First-principles data

| Crystal | Space group | Case | experimental value | Functional | Remark | Result |
|---|---|---|---|---|---|---|
| Al2 Se5 | I4/m | +1% biaxial strain in the (001) plane | - | GGA-PBEsol | - | volume per atom 24.0 Å3/atom |
| I4 In2 Sr1 | C2/m | - | - | r²SCAN+rVV10 | - | direction-averaged hole mass mh (harmonic mean) 1.051 m_0 |
| Sn2Si3Ge3 | Cm | - | - | r²SCAN | - | average distance from Si to its 4 nearest neighbors 2.429 Å; average distance from Ge to its 4 nearest neighbors 2.534 Å |
| Cu1 Ga2 Li1 Se4 | I-42m | -0.5% uniaxial strain along [100] | - | r²SCAN | - | volume per atom 22.3 Å3/atom |
| ordered Sn0.25Si0.25Ge0.5 | Pm | +2% uniaxial strain along [010] | - | PET-OMAD-S (machine-learned potential) | - | strain energy per atom 2.506 meV atom⁻¹; uniaxial stress σ (positive in tension) 1.570 GPa |
| ZrRuTe | F-43m | +1.6% uniaxial strain along [111] | - | DFT-LDA | - | strain energy per atom 2.680 meV atom⁻¹; uniaxial stress σ (positive in tension) 2.702 GPa |
| Mn2GeSe4 | Cmmm | on the lattice of Mn2SnSe4 | - | HISS | doubtful | computed direct band gap 1.289 eV |
| Au3 Ca1 Lu2 | P4/mmm | - | - | PET-MAD-S 1.6 (machine-learned potential) | - | volume per atom 22.2 Å3/atom |
| Cd1 Cr1 F6 In1 | P312 | - | - | r²SCAN+SOC | - | magnetization M 0.33 μB per atom |
| Al2 Pt1 Ti1 | P4/mmm | on the lattice of TiCuAl2 | - | GGA-PBEsol | - | mean density of states in a window of roughly ±0.2 eV centred on EF 0.500 states/eV per atom; mean Fermi speed 4.755 10⁵ m/s |
| Ag1 Al2 Cu1 Ti2 | P-6m2 | - | - | r²SCAN+SOC | - | computed band-gap energy 0.00 eV |
| Hg1 Pb5 Te6 | C2/m | - | - | r²SCAN | - | mean Hg-site bond distance (CN = 6) 3.142 Å |
| Hg1 Pb2 Se4 Sn1 | P2/m | - | - | DFT-LDA | - | mean density of states in a window of roughly ±0.2 eV centred on EF 0.168 states/eV per atom; shear modulus (VRH average) 22.40 GPa; Young's modulus (Voigt–Reuss–Hill average) 59.98 GPa; νH 0.339; speed of sound (longitudinal, polycrystalline) 3.274 km s⁻¹; transverse wave speed cT in a polycrystalline solid 1.617 km s⁻¹ |
| Ag1 Hf2 N1 Zr1 | P4/mmm | - | - | r²SCAN+SOC | - | mean density of states in a window of roughly ±0.2 eV centred on EF 0.445 states/eV per atom |
| Cu1 Rh1 | I41/amd | - | - | r²SCAN+rVV10 | doubtful: it includes the strain energy of another functional's geometry | heat of formation 0.07 eV atom⁻¹ |
| Ga1 N4 Sc1 Y2 | Cmmm | - | - | r²SCAN | - | computed direct band gap 1.032 eV |
| NiCuZnAl | P4mm | - | - | PET-OMat-S (machine-learned potential) | without LO-TO splitting | maximum zone-center phonon frequency (no LO-TO splitting) 304 1/cm |
| Ni1 Rh2 Zn3 | P4/mmm | - | - | SevenNet-0 (machine-learned potential) | without LO-TO splitting | maximum zone-center phonon frequency (no LO-TO splitting) 220 1/cm |
| Cs1 Fr3 H4 Pt2 | Amm2 | -1.5% biaxial strain in the (100) plane | - | r²SCAN-L | - | strain energy per atom 2.029 meV atom⁻¹; average in-plane stress (σxx + σyy)/2 (tensile > 0) -0.634 GPa |
| V2RhC | R3m | - | - | GGA-PBEsol | - | computed band-gap energy 0.00 eV |
| FeB-type MnB | Pnma | - | saturation moment per atom = 0.96 μB (extrapolated to 0 K) | HSE | - | magnetization M 1.56 μB per atom |
| Ca4 N4 Ru1 | P-1 | - | - | Hartree-Fock | - | volume per atom 16.3 Å3/atom |
| O1-NiO2 | P-3m1 | +1.2% shear strain between [1-100] and [0001] | - | DFT-LDA | doubtful: it relaxed to a cell whose proportions differ from the given one's by over 8% | computed band-gap energy 0.59 eV |
| Ba2 Bi1 Cd6 Sb1 | Amm2 | - | - | BLYP | doubtful: it includes the strain energy of another functional's geometry | heat of formation -0.42 eV atom⁻¹ |
| MgZnSe2 | R3m | +1.5% biaxial strain in the (0001) plane | - | r²SCAN | - | strain energy per atom 3.655 meV atom⁻¹; average in-plane stress (σxx + σyy)/2 (tensile > 0) 1.604 GPa |
| HfZrIn | I4mm | - | - | GGA-PBEsol | without LO-TO splitting | maximum zone-center phonon frequency (no LO-TO splitting) 170 1/cm |
| A15 V3Sn | Pm-3n | +1% biaxial strain in the (001) plane | - | r²SCAN | without LO-TO splitting | maximum zone-center phonon frequency (no LO-TO splitting) 265 1/cm |
| rock-salt NbC | Fm-3m | - | volume = 11.16 Å³/atom (diffraction) | HISS | - | volume per atom 10.9 Å3/atom |
| Nb2 O1 Se3 | P3m1 | - | - | r²SCAN+D3(BJ) | - | lowest q = 0 optical phonon frequency ν_opt (minus sign if imaginary) -586.5 1/cm |
| In4GaP4Bi | Imm2 | - | - | DFT-LDA | - | volume per atom 25.8 Å3/atom |
| K2Mg3GeP4 | C222 | - | - | GGA-PBEsol | - | θD from elastic constants 270.1 K |
| ordered In0.5Al0.5Se | Pnma | - | - | r²SCAN | - | volume per atom 28.2 Å3/atom |